Simulation summary

## Hf2B in R-3m
MACE-MPA-0 (machine-learned potential) results
formation energy from the elements: -0.5 eV per atom

## Ti2HfTaC2N2 in C2/m, 2:2 superlattice
PET-OMAD-S (machine-learned potential) results
formation energy from the elements: -1.4 eV per atom

## ordered PbSe0.5S0.5 in R-3m, 1:1 superlattice
mBJ results
computed VBM–CBM gap: 1.1 eV
lab value: PbSe0.5S0.5 (alloy, Fm-3m): band gap = 0.33 eV (300 K)

## CdZn5Se3S3 in R3, 2 + 2 superlattice
r2SCAN results
CBM effective mass: 0.16 m₀